Simulation summary

According to BEEF-vdW, Lu4NbV3Si4 (space group I-42m) (remark: doubtful) has a highest spin moment of any atom of 0.197 μ_B.

At the RS-DDH level, CaMnF6 (space group R-3m) (on the lattice of SrMnF6) shows a highest spin moment of any atom of 2.897 μ_B.

According to HLE17, VWTaO6 (space group P42nm) (remark: not the ground state; doubtful: differences from other cells or methods may come from unequal k-meshes, smearings or other settings) has a highest spin moment of any atom of 2.417 μ_B.

At the HSE level, CsErS2 (space group R-3m) shows a highest spin moment of any atom of 2.962 μ_B.

In experiments on unstrained NiWO4 (P2/c), the ordered moment is 2.25 μB (single crystal, for Ni, single-crystal neutron diffraction). At the r²SCAN level, monoclinic NiWO4 (+1.5% biaxial strain in the (010) plane, other dimensions held) (remark: not the ground state) shows a highest spin moment of any atom of 1.692 μ_B, a total energy per atom referenced to zero strain of 5.911 meV/atom and an average in-plane stress (tensile positive) of 5.750 GPa.

When unstrained Sr2MnO4 (K2NiF4 type, I4/mmm) is measured, the ordered moment is 2.42 μB (for Mn, along c, neutron diffraction). At the HSE level, Ruddlesden-Popper Sr2MnO4 (+2.4% biaxial strain in the (100) plane, other dimensions held) (remark: not the ground state) shows a highest spin moment of any atom of 2.689 μ_B, a total energy per atom referenced to zero strain of 13.76 meV/atom and an average in-plane stress (tensile positive) of 6.731 GPa.

According to DFT-LDA, Sr2NiI6 (space group C2/m) has a highest spin moment of any atom of 1.128 μ_B.

According to B3PW91, MgMnCr4Se8 (space group F-43m) has a highest spin moment of any atom of 4.413 μ_B.

According to M08-SO, LiFeCl6 (space group P-1) (on the lattice of LiRuCl6) has a highest spin moment of any atom of 3.687 μ_B.

According to HISS, Rb2CrBr4 (space group I4/mmm) has a highest spin moment of any atom of 3.735 μ_B.

At the revPBE0 level, MnNiF6 (space group R-3) shows a highest spin moment of any atom of 2.949 μ_B.

According to HISS, ZnCrF6 (space group R-3) (-1.2% uniaxial strain along [0001]) has a highest spin moment of any atom of 1.729 μ_B, a total energy per atom referenced to zero strain of 0.384 meV/atom and a tension-positive uniaxial stress of -0.779 GPa.

At the v2-sregTM level, Mg3Mn3Se4Te2 (space group P3m1) (+1% biaxial strain in the (0001) plane) (remark: not the ground state) shows a highest spin moment of any atom of 4.420 μ_B.

According to LDA+U, Cu2SiO4 (space group I-42d) has a highest spin moment of any atom of 0.691 μ_B.

At the BEEF-vdW level, AuO2F6 (space group P-1) (at 1 GPa) shows a highest spin moment of any atom of 0.463 μ_B.

According to HISS, Fr2MnI4Cl2 (space group I4/mmm) has a highest spin moment of any atom of 3.879 μ_B.